Computed values

Within PET-MAD-S 1.6 (machine-learned potential), magnesite (MgCO3) (space group R-3c) (+1% biaxial strain in the (0001) plane) (remark: without LO-TO splitting) is found to have a highest Γ-point phonon frequency of 1432 1/cm. As measured, unstrained MgCO3 (R-3c) has a highest zone-centre phonon of 1446 cm⁻¹ (single crystal, Raman).
Ga$_2$AlP$_3$ (gallium aluminum phosphide) (space group I$\bar{4}$m2) (+1.5% isotropic strain within the (001) plane) was studied in GFN1-xTB (tight binding) (remark: without LO-TO splitting), where its highest Γ-point phonon frequency equals 375 1/cm.